Computed values

Within r²SCAN, orthorhombic Au1 Rb1 S1 (Cmcm) is found to have a calculated minimum direct energy gap of 2.556 eV.
Within HLE16, K2ZrH6 (P-62m) is found to have an electron effective mass m* of 1.63 mₑ.
layered hexagonal MgMoN₂ (+3% (10-10) biaxial strain) was studied in vdW-DF3-opt1, where its total energy per atom referenced to zero strain equals 28.45 meV per atom and its mean in-plane stress σ∥ (positive = tensile) equals 15.19 GPa.
Within GGA-PBEsol, tetragonal Ba1 Cu2 Ga1 S4 (I-42m) is found to have a frequency of the lowest Γ-point optical mode (negative values denote imaginary frequencies) of 63.01 cm⁻¹.
As measured, unstrained Mg3N2 (Ia-3) has a band gap of 2.8 eV. Within DD-PBE0, Mg3N2 (R-3c) (+1% uniaxial strain along [0001], other dimensions held) is found to have a calculated minimum direct energy gap of 2.342 eV.
monoclinic Hg1 Mg1 Se1 Te1 (Cm) (fixed MnHgSeTe cell) was studied in HSE, where its calculated band-gap energy equals 0.6 eV.
Within GGA-PBEsol, SrScCuTe3 (P21/m) is found to have a ΔHf of -1.1 eV per atom.
Within HSE, tetragonal K2 Li2 Se1 Te1 (P4mm) (remark: doubtful) is found to have a harmonic average of the effective mass of holes over crystal directions of 0.734 mₑ.